Compound	Symmetry	Case	expt.	Theory	Remark	Result
H2Mn	I4/mmm	-	-	HSE06+SOC	not the ground state	computed band gap 0.00 eV
CF5NS2	P-1	-	-	LDA	doubtful	hole mass (harmonic mean over directions) 6.934 m_e
Sr4In2Cu6Sn3Ge5	Fmm2	-	-	PET-MAD-S 1.6 (machine-learned potential)	-	bulk modulus 69 GPa
Mg2Cr2O7	C2/m	spins parallel	-	GAM	-	largest spin moment on one atom 1.116 μB
BiP2Sc3	P63/mmc	-4.5% axial strain in the [0001] direction	-	r²SCAN	-	lattice constant a 3.892 Å; lattice constant c 19.18 Å; density 5.357 g/cm³; mean distance to the nearest neighbour 2.693 Å; shortest distance from Sc to its first shell of neighbours 2.620 Å; longest distance from Sc to its first shell of neighbours 2.690 Å
Al9NiRu2Ta4	P4mm	ε_biax = -3% in the (001) plane	-	r²SCAN	-	strain normal to the (001) plane 4.307 %
ordered Si0.25Ge0.75	P3m1	ε_biax = +3% in the (0001) plane	-	Tersoff (force field)	-	volume 23.0 Å³ per atom
Ag7Cu	C2/m	-	-	r2SCAN+rVV10	-	volume 16.3 Å³ per atom
AgCo2S4	Fd-3m	P = 2.5 GPa	-	PBEsol+DMFT	-	largest lasting moment of a d shell in the paramagnet 0.066 μB; largest instantaneous moment of a d shell 1.314 μB; mass enhancement of the quasiparticles 1.118
HfInRhRu	P-43m	+3% (111) biaxial strain, out-of-plane dimension fixed	-	GAM	-	energy relative to the unstrained cell 33.72 meV/atom; mean in-plane stress, positive in tension 10.68 GPa
C6H6BFO2	P21/c	ε_biax = -1% in the (010) plane	-	RS-DDH	-	computed smallest direct gap 6.614 eV
MgO6Sn5	P4mm	P = 4.5 GPa	-	HSE06@PBE	-	computed smallest direct gap 2.023 eV
CSnTaZr	P3m1	P3m1-type order, 33% pairs of dissimilar atoms	-	r²SCAN	-	density 10.02 g/cm³; mean distance to the nearest neighbour 2.430 Å; lattice constant a 3.271 Å; lattice constant c 28.83 Å
As5Cu4Y2	I4/mmm	+1.6% axial strain in the [110] direction	-	HSE	-	density of states within about 0.4 eV of the Fermi level 0.247 states/eV per atom; energy relative to the unstrained cell 1.760 meV/atom; uniaxial stress, positive in tension 1.861 GPa
Cl6HgNa2Sn	R3	-	-	evGW0@r2SCAN	-	computed smallest direct gap 3.854 eV
CsGeI6Sb	P-31c	-	-	GGA-PBEsol	-	volume 48.4 Å³ per atom
HfLu3N4Sc	Cm	-	-	r²SCAN	-	density of states within about 0.2 eV of the Fermi level 0.309 states/eV per atom
Ni3Sb	P63/mmc	P = 10 GPa	Ni3Sb (Pmmn) at ambient pressure: volume 13.02 Å³/atom (diffraction)	PET-OMat-S (machine-learned potential)	-	volume 12.2 Å³ per atom
B2Hf3N	P-3m1	+2.4% axial strain in the [0001] direction	-	PET-OMat-S (machine-learned potential)	-	energy relative to the unstrained cell 5.363 meV/atom; uniaxial stress, positive in tension 5.406 GPa
Ba4BrGeITe	Imma	Imma-type order, 50% pairs of dissimilar atoms	-	r²SCAN	-	energy of formation -1.72 eV per atom
LaGaAsBi	C2221	on the lattice of LaGaSbBi	-	r2SCAN-L	-	computed band gap 0.00 eV
LaLuRb2Te4	P2/m	-	-	SevenNet-0 (machine-learned potential)	-	lowest optical phonon at the zone centre (negative if imaginary) 28.10 cm⁻¹
BaNiPb2	Cmcm	-	-	HSE	-	lowest optical phonon at the zone centre (negative if imaginary) 28.30 cm⁻¹
AgGe2PdPt4	Cm	-	-	PBEsol+DMFT	-	computed band gap 0.00 eV
CuRuTa2	P4/mmm	-	-	PET-OMat-S (machine-learned potential)	-	volume 15.5 Å³ per atom
SiC2N4	Pn-3m	+2.4% biaxial strain in the (111) plane	-	TASK	-	computed smallest direct gap 5.570 eV
Ba4O10Zr3	I4/mmm	-	-	SCAN+rVV10	-	computed smallest direct gap 3.853 eV
AuCMnSc2	P4/mmm	-	-	LDA	not the ground state; doubtful	elastic constant C44 61.22 GPa; largest spin moment on one atom 0.000 μB; Poisson's ratio (Hill average) 0.285; longitudinal speed of sound in a polycrystal 5.739 km/s; transverse speed of sound in a polycrystal 3.146 km/s; elastic Debye temperature 428.6 K
Ag2I4Mg	Cmmm	-	-	vdW-DF2	-	volume 34.9 Å³ per atom
SrAg6As2	P4/mmm	at 3 GPa	-	vdW-DF2	-	density of states within about 0.2 eV of the Fermi level 0.317 states/eV per atom
Al4As3InN2	R3m	-	-	SevenNet-0 (machine-learned potential)	-	bulk modulus 75 GPa
Sn3Te4	R-3m	ε_biax = +1.5% in the (0001) plane	-	LAK	-	density of states within about 0.2 eV of the Fermi level 0.206 states/eV per atom